Calculated properties

With r2SCAN, we obtain for Al2AsGaP2 (P3m1, No. 156) (+1% uniaxial deformation along [11-20]) an a-axis lattice constant of 3.914 Å, a unit-cell edge length c of 9.566 Å, a density ρ of 3.386 g/cm^3, a ⟨dNN⟩ of 2.380 Å, a shortest center-to-vertex distance in the Ga coordination polyhedron of 2.387 Å and a distance from gallium to the furthest atom in its first coordination sphere of 2.451 Å.

Calculations on Ge4Si3C (Pm) (-3.6% biaxial strain in the (100) plane) with PBEsol yield a calculated electronic band gap of 0.00 eV.

With r2SCAN, we obtain for Ag2GaBO4 (I-4) (+0.75% biaxial strain in the (001) plane) a total energy per atom referenced to zero strain of 0.465 meV per atom and a ⟨σ∥⟩ (tension positive) of 0.872 GPa.

With r2SCAN, we obtain for In3Ni3Rh3ScY2 (Imm2, No. 44) (biaxially strained by +1% in the (010) plane) (remark: without LO-TO splitting) a highest optical phonon frequency at Γ of 230 cm^-1.

With PBEsol, we obtain for ScYZn4 (C2/m, No. 12) (remark: without LO-TO splitting) a highest optical phonon frequency at Γ of 224 cm^-1.

Calculations on AlAs2In3PSb (Cm, No. 8) with PET-MAD-S 1.6 (machine-learned potential) (remark: without LO-TO splitting) yield a highest optical phonon frequency at Γ of 357 cm^-1.

With LDA, we obtain for AlTaV (Imma, No. 74) a calculated electronic band gap of 0.00 eV.

Calculations on NaGaO2 (R-3m) (on the lattice of CuGaO2) with HSE06 yield a calculated minimum direct band gap of 3.692 eV.

With PET-OMAD-S (machine-learned potential), we obtain for titanium trialuminide (P63/mmc, No. 194) a heat of formation of -0.35 eV atom⁻¹. As measured, TiAl3 (I4/mmm) has a formation enthalpy of -142.26 kJ/mol, or -0.36861 eV/atom (298 K).

With PET-MAD-S 1.6 (machine-learned potential), we obtain for ordered Zr0.25Ti0.75Cu (P4mm, No. 99) a V/N of 15.0 Å³/atom.

Calculations on ordered Mg0.4Zn0.6Se (I-4m2, No. 119) with r2SCAN yield an a-axis lattice constant of 4.078 Å, a unit-cell edge length c of 29.01 Å, a density ρ of 4.403 g/cm^3 and a ⟨dNN⟩ of 2.485 Å.

With N12, we obtain for As2Ba2Sr (P-3m1, No. 164) a modulus of rigidity (Hill average) of 13.26 GPa, a VRH Young's modulus of 34.83 GPa, an elastic constant C11 of 51.55 GPa, an elastic constant C12 of 29.20 GPa, an elastic constant C13 of 18.71 GPa and an elastic constant C33 of 45.80 GPa.

With PET-OMAD-S (machine-learned potential), we obtain for Nb (Fddd) (+0.75% biaxial strain in the (010) plane) a lowest zone-centre optic mode frequency (negative when imaginary) of 34.40 cm^-1.

With SCAN+rVV10, we obtain for Al2GaPt9 (P-3m1, No. 164) a density of electronic states g(E) within roughly 0.4 eV on either side of the Fermi level of 0.454 states/eV per atom.

Calculations on Bi2CuO6Ru (R3, No. 146) with r2SCAN (remark: not the ground state; doubtful: this method may have relaxed the cell to another structure than the given one; without LO-TO splitting) yield a highest optical phonon frequency at Γ of 585 cm^-1.

Calculations on Rh3Sb (Pm-3m, No. 221) (biaxially strained by +2.4% in the (001) plane) with PBEsol yield a lowest zone-centre optic mode frequency (negative when imaginary) of 102.0 cm^-1.

With rVV10, we obtain for GeMgO4Zn2 (Pmm2, No. 25) a V/N of 13.9 Å³/atom.

Calculations on FeHCl6 (C2/m) (at 2 GPa) with PBEsol+DMFT yield a calculated electronic band gap of 0.70 eV.

With r2SCAN, we obtain for InMgPt2 (I4/mmm, No. 139) a ρab (phonon-limited, 300 K) of 6.168 uOhm cm, a phonon-limited resistivity along the c axis at room temperature of 2.739 uOhm cm, an e-ph coupling constant of 0.182 and an electron MFP at room temperature of 32.76 nm.

Calculations on InSn2 (Pnnm, No. 58) with r2SCAN (remark: doubtful: it relaxed to a cell whose proportions differ from the given one's by over 8%) yield a heat of formation of 0.19 eV atom⁻¹.

With r2SCAN, we obtain for CaMgSe2 (R-3m) a V/N of 23.2 Å³/atom.

Calculations on β-oxalic acid with r²SCAN+D3(BJ) (remark: doubtful) yield a V/N of 9.1 Å³/atom. When it is measured, the volume is 9.77 Å³/atom (264 K, diffraction).

With LDA, we obtain for MoS4Sn (Cm, No. 8) (+4.5% biaxial (100) strain at constant perpendicular cell length) a density of electronic states g(E) within roughly 0.2 eV on either side of the Fermi level of 0.409 states/eV per atom, a total energy per atom referenced to zero strain of 34.97 meV per atom and a ⟨σ∥⟩ (tension positive) of 5.633 GPa.

Calculations on GaTi2Zn (P4/mmm, No. 123) with PBEsol yield a compression modulus of 126 GPa.